Calculated properties

crystal; symmetry; method; result; observed
Fe3O10P2; P2_1/c; r²SCAN+U; "maximum integrated spin magnetization within an atomic sphere 3.92 μ_B; average spin splitting within 1 eV below the valence band maximum 0.016 eV; avg. spin splitting (CBM to CBM + 1 eV) 0.007 eV; min E(other magnetic orders) − min E(altermagnetic orders) 0.3 meV per magnetic atom"; -
NaCuHg2F8; Cmmm; r²SCAN; maximum integrated spin magnetization within an atomic sphere 1.17 μ_B; -
IrLaO6Pd; P-31c; r²SCAN; maximum integrated spin magnetization within an atomic sphere 0.79 μ_B; -
Co6LiP4; P-6m2; r²SCAN; maximum integrated spin magnetization within an atomic sphere 0.65 μ_B; -
CrGe2Ti8; Immm; r²SCAN; maximum integrated spin magnetization within an atomic sphere 0.81 μ_B; -
CrIO8S2; C2/m; r²SCAN+U; maximum integrated spin magnetization within an atomic sphere 2.42 μ_B; -
Ir12MnRh3; P4/mmm; r²SCAN; maximum integrated spin magnetization within an atomic sphere 3.37 μ_B; -
Co5Ti7Zr; Imm2; r²SCAN; maximum integrated spin magnetization within an atomic sphere 1.43 μ_B; -
Co2RhS4; Imma; r²SCAN; maximum integrated spin magnetization within an atomic sphere 2.07 μ_B; -
Ac2Cs3S6U; C2/m; r²SCAN+rVV10; maximum integrated spin magnetization within an atomic sphere 2.62 μ_B; -
MgInCrO4; P4122; r²SCAN+U; "maximum integrated spin magnetization within an atomic sphere 2.45 μ_B; min E(other magnetic orders) − min E(altermagnetic orders) -3.5 meV per magnetic atom"; -
FeNb2Se10V; Pm; r²SCAN+rVV10; maximum integrated spin magnetization within an atomic sphere 3.20 μ_B; -
CaEuK2Sb2; P-4m2; r²SCAN+rVV10; maximum integrated spin magnetization within an atomic sphere 6.91 μ_B; -
Mn3NiTa2; R-3m; r²SCAN; maximum integrated spin magnetization within an atomic sphere 2.93 μ_B; -
Au2U; P6/mmm; r²SCAN; maximum integrated spin magnetization within an atomic sphere 2.39 μ_B; ordered moment 1 μB (for U, 2 K, magnetometry and neutron diffraction)
As4Ca2Cu3Mn; P-4m2; r²SCAN; maximum integrated spin magnetization within an atomic sphere 3.88 μ_B; -
Gd-211 (BaCuGd2O5); -; r²SCAN+U; "maximum integrated spin magnetization within an atomic sphere 6.87 μ_B; min E(other magnetic orders) − min E(altermagnetic orders) -1.8 meV per magnetic atom"; -
Mo3O10Sr4; Immm; r²SCAN+U; maximum integrated spin magnetization within an atomic sphere 1.03 μ_B; -
Rh2TaV; P4/mmm; r²SCAN; maximum integrated spin magnetization within an atomic sphere 1.03 μ_B; -
CaCo4O8; C2/m; r²SCAN+U; "maximum integrated spin magnetization within an atomic sphere 1.02 μ_B; average spin splitting within 1 eV below the valence band maximum 0.031 eV; avg. spin splitting (CBM to CBM + 1 eV) 0.038 eV; min E(other magnetic orders) − min E(altermagnetic orders) -0.1 meV per magnetic atom"; -
Pd6TaV; P4/mmm; r²SCAN; maximum integrated spin magnetization within an atomic sphere 2.20 μ_B; -
CrIr4Ti5; P4/mmm; r²SCAN; maximum integrated spin magnetization within an atomic sphere 1.12 μ_B; -
La2Co3RuAs4; P-4m2; r²SCAN; maximum integrated spin magnetization within an atomic sphere 0.96 μ_B; -
Cu2F9Fe; P-3m1; r²SCAN+U; maximum integrated spin magnetization within an atomic sphere 3.95 μ_B; -